Computed values

Crystal & Space group & Case & Method & Remark & Volume per atom [Å³/atom] & lab value \\
\hline
BiSb & Fm-3m & - & TPSS & - & 32.2 & - \\
monoclinic Au-Cu-Sn compound Au$_{3}$CuSn$_{4}$ & No. 10 & - & PET-OMat-S (machine-learned potential) & - & 22.8 & - \\
orthorhombic lead iron tantalate & No. 25 & at p = 1.5 GPa & MACE-MPA-0 (machine-learned potential) & - & 13.4 & - \\
L10 NiCu & P4/mmm & - & MEAM (force field) & - & 11.4 & - \\
hexagonal gallium arsenide & No. 194 & at p = 1.5 GPa & LDA & - & 22.1 & GaAs (F-43m) at ambient pressure: volume 22.59 Å³/atom (diffraction) \\
SnCdTe2 & R3m & - & PBE+D3(BJ) & - & 34.9 & - \\
hexagonal titanium rhenium telluride TiReTe$_{4}$ & No. 187 & at p = 0.5 GPa & rVV10 & - & 27.2 & - \\
orthorhombic niobium molybdenum rhenium sulfide Nb$_{2}$MoReS$_{8}$ & No. 25 & [100] axis strained uniaxially by -0.8% & GFN1-xTB (tight binding) & - & 16.1 & - \\
orthorhombic cobalt nickel silicide CoNi$_{3}$Si$_{8}$ & No. 47 & (001)-plane biaxial strain: -2% & GFN1-xTB (tight binding) & - & 14.3 & - \\
triclinic AlBP$_{2}$ & No. 1 & P1 atomic arrangement & PBE+D3 & - & 15.9 & - \\
hexagonal dicobalt silicide & No. 194 & - & GFN1-xTB (tight binding) & - & 10.9 & Co2Si (Pnma): volume 10.89 Å³/atom (diffraction) \\
cubic Cu$_{6}$FeGeS$_{8}$ & No. 216 & (001)-plane biaxial strain: -0.8% & GGA-PBEsol & - & 17.3 & - \\
rhombohedral aluminum vanadium arsenide Al$_{3}$V$_{2}$As$_{3}$ & No. 155 & - & GGA-PBEsol & - & 15.3 & - \\
triclinic RbCdGeAs$_{2}$ & No. 2 & [100] axis strained uniaxially by -2.4% & PET-MAD-S 1.6 (machine-learned potential) & - & 27.6 & unstrained RbCdGeAs2 (P-1): volume 27.30 Å³/atom (173 K, diffraction) \\
trigonal ScGe$_{2}$SbTe$_{5}$ & No. 156 & (0001)-plane biaxial strain: +1.5% & rev-vdW-DF2 & - & 29.7 & - \\
orthorhombic SiTiN$_{2}$F$_{2}$ & No. 65 & - & PBE+D3(BJ) & - & 11.0 & - \\
trigonal indium antimonate & No. 152 & - & GGA-PBEsol & - & 16.6 & - \\
In4Al2P5As & Pmm2 & - & r²SCAN & - & 24.3 & - \\
BaSrTi2O6 & R3m & -2% biaxial strain in the (0001) plane & rigid-ion Morse (force field) & doubtful & 12.1 & - \\
rhombohedral ordered In$_{0.5}$Ga$_{0.5}$S & No. 160 & (0001)-plane biaxial strain: -1% & LDA & - & 22.4 & - \\
elpasolite Cs$_{2}$NaYBr$_{6}$ & - & - & r²SCAN & - & 36.5 & volume 36.12 Å³/atom (diffraction) \\
tetragonal Cd$_{5}$S$_{2}$Se$_{2}$Te & No. 119 & (100)-plane biaxial strain: +0.75% & Stillinger-Weber (force field) & - & 27.9 & - \\
monoclinic niobium sulfide Nb$_{2}$S$_{5}$ & No. 10 & - & GGA-PBEsol & - & 23.8 & - \\
3R-tantalum disulfide & - & - & PBE+D3(BJ) & - & 18.7 & TaS2 (Fmm2): volume 35.06 Å³/atom (diffraction) \\
YbMg2Sb2 & P-3m1 & - & PET-OMat-S (machine-learned potential) & doubtful: it relaxed to a cell whose proportions differ from the given one's by over 8% & 26.9 & volume 28.24 Å³/atom (diffraction) \\
tetragonal Lu-Sc-Ni compound Lu$_{2}$ScNi$_{2}$ & No. 127 & - & GGA-PBE & - & 19.6 & - \\
cubic potassium sodium oxide KNaO & No. 216 & at p = 10 GPa & GGA-PBEsol & - & 15.0 & - \\
rhombohedral ordered InSb$_{0.8}$As$_{0.2}$ & No. 160 & - & LDA & - & 32.4 & - \\
monoclinic lithium tantalum niobium oxide Li$_{2}$TaNbO$_{6}$ & No. 12 & [100] axis strained uniaxially by +1.2% & GGA-PBEsol & - & 12.0 & - \\
SrHfRu4Si4 & C2/m & -0.8% biaxial strain in the (010) plane & GGA-PBEsol & - & 16.0 & - \\
tetragonal ordered Si$_{0.25}$Ge$_{0.75}$ & No. 115 & (001)-plane biaxial strain: +1.2% & GGA-PBE & - & 23.4 & - \\
trigonal ordered Si$_{0.5}$Sn$_{0.5}$ & No. 156 & - & GGA-PBEsol & - & 27.9 & - \\